Calculated properties

1. SrY2Te4 (Pnma, #62): r2SCAN+rVV10 volume per atom 34 Å³/atom
2. Ge (Cmmm, #65): r2SCAN+rVV10 volume per atom 23 Å³/atom; vs experiment: Ge (Fd-3m): volume = 22.64 Å³/atom (298 K, diffraction)
3. AgS2 (Pa-3, #205): r2SCAN+rVV10 volume per atom 19 Å³/atom
4. KMg15Zn15GaTe32 (P1): HSEsol volume per atom 31 Å³/atom